1. AgZnInSe<sub>3</sub> in Cm, Li in an interstitial position: a hydrogen-like model (on r2SCAN+rVV10's band mass) (remark: a hydrogen-like estimate) donor ionisation energy (E<sub>C</sub> − E<sub>D</sub>) 0.01 eV, depth ΔE of the deepest defect level from the closer of E<sub>c</sub> and E<sub>v</sub> 0.01 eV
2. VGe<sub>2</sub> in P6<sub>2</sub>22: DFT-r2SCAN bulk modulus K 145 GPa
3. SrLaAlO4 in P212121: DFT-r2SCAN calculated density 5.25 g/cm³, signed distance to the hull of all other phases (positive above) 34 meV per atom, atomization energy per atom 6.36 eV atom⁻¹ [experiment: SrLaAlO4 (tetragonal, I4/mmm): density 5.93 g/cm³]
4. η-W<sub>4</sub>Co<sub>2</sub>C (100) surface: DFT-r2SCAN work function φ 4.15 eV
5. CdBeS<sub>2</sub> in Pna2<sub>1</sub>: DFT-r2SCAN calculated density 4.03 g/cm³, signed distance to the hull of all other phases (positive above) 31 meV per atom, atomization energy per atom 3.68 eV atom⁻¹
6. In<sub>4</sub>Se<sub>3</sub> in Pnnm: HSEsol enthalpy of formation -0.51 eV atom⁻¹
7. Pd<sub>3</sub>Pb<sub>2</sub>Te in Cmcm: DFT-r2SCAN mean atomic volume 21.9 Å³ per atom
8. U<sub>8</sub>AlSb<sub>8</sub>Te<sub>7</sub> in I4mm: r2SCAN+rVV10 mean atomic volume 28.9 Å³ per atom
9. CaAsP<sub>2</sub> in P-1: DFT-r2SCAN bulk modulus K 52 GPa
10. MnPd<sub>7</sub>As<sub>2</sub> in I4/mmm: DFT-r2SCAN net spin moment 0.47 μB/atom
11. YCu<sub>2</sub> (011) surface in Imma: DFT-r2SCAN surface energy γ 1.19 J m-2
12. Ti4Mo2Si5 in Ibam, (101) surface: DFT-r2SCAN work function φ 4.05 eV
13. MgZnS<sub>2</sub> in Pna2<sub>1</sub>: the study of doping limits (r2SCAN+rVV10, against HSE06's band edges) lowest Fermi level attainable by p-type doping, referenced to the VBM 0.09 eV, n-type Fermi-level pinning position below the conduction band edge 0.36 eV
14. rock-salt CaS in Fm-3m: r2SCAN+rVV10 bulk modulus K 63 GPa [experiment: bulk modulus 64 GPa (high-pressure equation of state)]
15. Si<sub>2</sub>BAs in I-42d: DFT-r2SCAN enthalpy of formation -0.09 eV atom⁻¹
16. monoclinic NiLaTeO6 in C2: DFT-r2SCAN (remark: the magnetic order is undecided) largest local moment 0.85 Bohr magnetons, volume magnetization μ<sub>0M</sub> 0.10 T, ferromagnetic stabilization energy relative to the lowest competing magnetic order 0.0 meV per magnetic atom
17. MgSnAsP in Cc: r2SCAN+rVV10 net spin moment 0.00 μB/atom
18. IrZn3 in Pm-3m: DFT-r2SCAN mean atomic volume 13.6 Å³ per atom
19. Pb<sub>6</sub>O(BO<sub>3</sub>)<sub>3</sub>Br (010) surface in Pbcm: r2SCAN+rVV10 (remark: perhaps lowered by a distortion) surface energy γ 0.55 J m-2
20. Nb3GaC in Cmcm, (130) surface: DFT-r2SCAN r²SCAN ΔE<sub>ads</sub>(F) -2.232 eV
21. Cu<sub>3</sub>Ga<sub>3</sub>Te<sub>4</sub>Se<sub>2</sub> in C2: r2SCAN+rVV10 calculated band gap 0.62 eV
22. ZnMn<sub>23</sub>F<sub>48</sub> in P1: r2SCAN+U largest local moment 4.24 Bohr magnetons, volume magnetization μ<sub>0M</sub> 0.06 T, ferromagnetic stabilization energy relative to the lowest competing magnetic order -17 meV per magnetic atom
23. chalcopyrite AgInS<sub>2</sub>: QSGW E<sub>g</sub>^dir (QSGW) 2.05 eV [experiment: band gap 1.9 eV (chalcopyrite, direct, at unspecified low temperature, electroreflectance)]
24. Cu<sub>3</sub>SI in P2<sub>1</sub>: r2SCAN+rVV10 calculated density 6.04 g/cm³, signed distance to the hull of all other phases (positive above) 43 meV per atom, atomization energy per atom 3.55 eV atom⁻¹